Formula; Symmetry; System; Theory; Remark; Result; measured
(110)-oriented KRbS surface; Pnma, #62; t_film = 10.6 Å; rVV10; doubtful: it includes the strain energy of another functional's geometry; surface energy 0.42 J/m²; -
Ba3As2Sb; P-62m; -; HSE06; -; volume 38.5 Å³ per atom; -
Ga2BAs2Sb; Imm2; (100) surface, 5.8 Å film; HSEsol+SOC; -; electron affinity 4.81 eV; -
VSi2; P3212; Bi substituting for V, 1 in 9; AM05; doubtful: it includes the strain energy of another functional's geometry; substitution energy 7.17 eV; -
PdSn3Sr2; Fmmm, #69; platinum at the palladium position, 1-in-4 replacement; r2SCAN; -; substitution energy -0.25 eV; -
(100)-oriented AlAu8Pd2 surface; C2/m, #12; t_film = 20.7 Å; r2SCAN; -; "mean distance to the nearest neighbour 2.761 Å; distance between the film's outermost nuclei 19.56 Å; shortest distance between two atoms 2.623 Å"; -
(110)-oriented RuZn4 surface; I4/m, #87; t_film = 8.8 Å; HISS; doubtful: it includes the strain energy of another functional's geometry; surface energy 1.04 J/m²; -
(0001)-oriented MoTa4 surface; R-3m, #166; t_film = 9.4 Å; EAM (force field); -; surface energy 2.72 J/m²; -
(110)-oriented Ba2InZn surface; Fm-3m, #225; t_film = 5.8 Å; r2SCAN; -; "mean distance to the nearest neighbour 3.380 Å; distance between the film's outermost nuclei 3.311 Å; shortest distance between two atoms 3.327 Å"; -
SrLaRh2N2; P-4m2; neutral Sr vacancy, 24-atom cell; vdW-DF-cx; doubtful; density of states within about 0.4 eV of the Fermi level 0.422 states/eV per atom; -
tantalum(IV) telluride; P-6m2, #187; two-dimensional (2D) nanosheet, thickness 1 layer; r2SCAN+D3(BJ); -; density of states within about 0.2 eV of the Fermi level 0.875 states/eV per atom; -
BiInO2; -; thin film exposing the (10-10) face, about 9 Å thick, orientation given in the ordered crystal's axes, with antimony in place of the outermost bismuth; HISS+SOC; -; computed band gap 0.00 eV; -
InGa4AsSb4; R3m; (11-20) surface, 4.3 Å film; BEEF-vdW; doubtful: it includes the strain energy of another functional's geometry; surface energy 0.34 J/m²; -
ScAgSn; P-6m2; -; r2SCAN; -; volume 20.9 Å³ per atom; ScAgSn (P-62m): volume 20.94 Å³/atom (293 K, diffraction)
(110)-oriented MgRh5Ti4 surface; P4/mmm, #123; t_film = 6.6 Å; r2SCAN+SOC; -; work function 4.38 eV; -
Al3Ir; P63/mmc, #194; palladium at the iridium position, 5.56% Pd doping; v2-sregTM; -; density of states within about 0.4 eV of the Fermi level 0.225 states/eV per atom; -
(11-20)-oriented AuRbTe surface; P63/mmc, #194; t_film = 7.0 Å; HSE12s; -; computed band gap 2.18 eV; -
AuCaZn3; C2/c, #15; cadmium at the gold position, 1-in-6 replacement; r2SCAN; -; substitution energy 1.07 eV; -
ordered Sn0.5Si2Ge1.5C; Cm, #8; neutral carbon self-interstitial, 30-atom cell, μ_i = μ_i(pure element); PBEsol; -; formation energy 1.16 eV; -
GaIn5S3Se3; P1, #1; neutral indium self-interstitial, 36-atom cell, μ_i = μ_i(pure element); vdW-DF3-opt2; doubtful: it includes the strain energy of another functional's geometry; formation energy 1.38 eV; -
C3Hf3N2Zr2; Cm, #8; -; r2SCAN+rVV10+SOC; -; density of states within about 0.4 eV of the Fermi level 0.211 states/eV per atom; -
ordered Cd0.25Zn0.75Se0.25S0.5Te0.25; Imm2, #44; -; Stillinger-Weber (force field); -; "transverse speed of sound in a polycrystal 2.591 km/s; elastic Debye temperature 299.1 K"; -
YSeF; P63/mmc; I substituting for Se, 1 in 8; r2SCAN; -; "lattice constant a 3.995 Å; lattice constant c 8.127 Å; mean distance from the doped site to its 12 nearest neighbours 3.127 Å; change in volume per atom 2.332 %"; -
Y2Ti2O5S2; I4/mmm; (101) surface, 3.7 Å film; HISS; -; computed band gap 3.06 eV; bulk Y2Ti2O5S2 (I4/mmm): band gap 1.9 eV
(110)-oriented CoCu3Sc4 surface; P4/mmm, #123; t_film = 11.2 Å; HSE06; doubtful: it includes the strain energy of another functional's geometry; surface energy 1.52 J/m²; -
(110)-oriented AgBSe2 surface; I-42d, #122; t_film = 10.0 Å; HSE06; -; ionization potential 5.97 eV; -
(010)-oriented Al2As3B3Sb2 surface; Imm2, #44; t_film = 7.5 Å; HSE06; -; computed band gap 0.00 eV; -
stage-2 lithiated graphite (C12Li); -; -; r2SCAN+D4; -; density of states within about 0.4 eV of the Fermi level 0.122 states/eV per atom; -
triiron silicide; Fm-3m, #225; manganese at the iron position (next to 4 Fe and 4 Si), 4.17% Mn doping; HSE06; doubtful: the cells may be in different spin or electronic states, so their differences needn't come from the stated change; "density of states within about 0.4 eV of the Fermi level 0.330 states/eV per atom; spin polarisation near the Fermi level -38.93 %; net spin moment of the cell 62.71 μB"; -
ζ′-Au5Sn; -; bismuth at the tin position, 1-in-4 replacement; rev-vdW-DF2; doubtful: it includes the strain energy of another functional's geometry; substitution energy 0.50 eV; -
HfTa5C6; P4/mmm; B substituting for C (site 3 of 4), 1 in 24; SOGGA; -; density of states within about 0.4 eV of the Fermi level 0.293 states/eV per atom; -
(11-20)-oriented CaHSbZn surface; R-3m, #166; t_film = 4.3 Å; HISS+SOC; -; ionization potential 5.33 eV; -